{"compound": "NaLaTi2O6", "space_group": "I-42m", "method": "HSE06", "calculated smallest direct gap [eV]": 3.569}
{"compound": "B2 AlRh", "space_group": "Pm-3m", "method": "SCAN", "remark": "doubtful", "density of states within about 0.2 eV of the Fermi level [states/eV per atom]": 0.221, "mean Fermi velocity [10⁵ m/s]": 6.153}
{"compound": "Ga8P3NAs4", "space_group": "R3m, No. 160", "system": "under biaxial strain of +1.5% in the (0001) plane", "method": "r2SCAN+D4", "volume [Å³ per atom]": 20.4}
{"compound": "Mg2SiCO6", "space_group": "R32, No. 155", "method": "PBE", "volume [Å³ per atom]": 10.4}
{"compound": "Sr2HfZrO6", "space_group": "P2_1/c, No. 14", "system": "+2.4% biaxial strain parallel to (001), zero out-of-plane strain", "method": "MACE-MPA-0 (machine-learned potential)", "energy relative to the unstrained cell [meV/atom]": 17.30, "mean in-plane stress, positive in tension [GPa]": 7.731}
{"compound": "Cs2Ca2Cl5Br", "space_group": "Cmmm, No. 65", "method": "PBE0@PBE", "calculated smallest direct gap [eV]": 7.205}
{"compound": "titania", "space_group": "P3_121, No. 152", "system": "under biaxial strain of +1% in the (0001) plane", "method": "PET-OMAD-S+D3(BJ) (machine-learned potential)", "volume [Å³ per atom]": 17.3, "lab value": "unstrained TiO2 (P42/mnm): volume = 10.38 Å³/atom (diffraction)"}
{"compound": "ordered Mg0.5Zn0.5O", "space_group": "R3m, No. 160", "method": "r2SCAN", "remark": "doubtful", "hole mass (harmonic mean over directions) [m_e]": 0.815}
{"compound": "CaCd2P2", "space_group": "P-3m1, No. 164", "system": "at a pressure of 1.5 GPa", "method": "PBEsol", "volume [Å³ per atom]": 21.2, "lab value": "CaCd2P2 (P-3m1) at ambient pressure: volume = 22.28 Å³/atom (diffraction)"}
{"compound": "Ga7AlP3As5", "space_group": "Pm, No. 6", "system": "under biaxial strain of +1% in the (001) plane", "method": "HSE06@PBE", "calculated band gap [eV]": 1.65}
{"compound": "Ti3NbC4", "space_group": "P-43m", "method": "r2SCAN+SOC", "volume [Å³ per atom]": 13.4}
{"compound": "CaPd2Ge2", "space_group": "I4/mmm, No. 139", "system": "under biaxial strain of -1.5% in the (001) plane", "method": "PET-OMAD-S (machine-learned potential)", "energy relative to the unstrained cell [meV/atom]": 2.806, "mean in-plane stress, positive in tension [GPa]": -1.520}
{"compound": "NaTiNBr", "space_group": "R3m, No. 160", "system": "+2% biaxial strain parallel to (11-20), zero out-of-plane strain", "method": "PBEsol", "mean distance to the nearest neighbour [Å]": 2.373, "shortest distance from Na to its first shell of neighbours [Å]": 2.611, "longest distance from Na to its first shell of neighbours [Å]": 2.643}
{"compound": "WMo3SSe7", "system": "sheet, +2% biaxial strain in its plane", "method": "PBE", "remark": "doubtful", "hole mass (harmonic mean over directions) [m_e]": 2.744}
{"compound": "CdZnSeTe", "space_group": "P3m1", "system": "-4.5% uniaxial strain along [1-100]", "method": "PBE", "remark": "without LO-TO splitting", "highest zone-center phonon frequency [cm⁻¹]": 197}
{"compound": "Mn2Ni2N", "space_group": "Cmmm", "system": "at 6 GPa", "method": "optB88-vdW", "density of states within about 0.2 eV of the Fermi level [states/eV per atom]": 0.741, "spin polarisation near the Fermi level [%]": -26.95, "largest spin moment on one atom [μB]": 2.569}